Simulation summary

Q: What does DFT-r2SCAN give for LiMnO2 in P-1 (-4.5% biaxial strain in the (001) plane)?
A: The maximum local spin moment is 3.540 μB.
In the lab, unstrained LiMnO2 (Pmmn) shows an ordered moment of 3.69 μB (for Mn, 11 K, neutron powder diffraction).

Q: What does SCAN give for cobalt chromite in F-43m?
A: The maximum local spin moment is 2.855 μB.

Q: What does DFT-PBEsol give for HfTaC2 in P-4m2 (-2% biaxial strain in the (100) plane)?
A: The D(E) averaged from about 0.2 eV below to about 0.2 eV above E_F is 0.329 states/eV per atom, the mean Fermi speed is 6.020 10⁵ m/s, the energy difference ΔE with respect to the unstrained lattice is 11.16 meV atom⁻¹ and the direction-averaged in-plane stress σ_ip (positive for tension) is -5.860 GPa.

Task: estimate the SevenNet-l3i5 (machine-learned potential) result for HgSiO3 in R32 (remark: without LO-TO splitting).
Answer: ω_max(Γ) 775 1/cm

Task: estimate the TPSS result for a sheet of BiSbSTe2 (biaxial strain ε_∥ = +1%).
Answer: conduction band minimum below the vacuum level 4.60 eV

Task: estimate the GFN1-xTB (tight binding) result for HfSi2N4 in Cc (P = 6 GPa).
Answer: calculated direct gap E_g,dir 1.400 eV

Q: What does DFT-PBE give for a sheet of WSTe (remark: doubtful)?
A: The conduction band minimum below the vacuum level is 4.41 eV.

Task: estimate the DFT-PBEsol result for barium zinc oxysulfide in Cmcm (biaxial ε_∥ = +1.2%, (100) plane).
Answer: calculated energy gap 2.23 eV
Measurements on unstrained BaZnOS (Cmcm) find a band gap of 3.9 eV (powder, diffuse reflectance).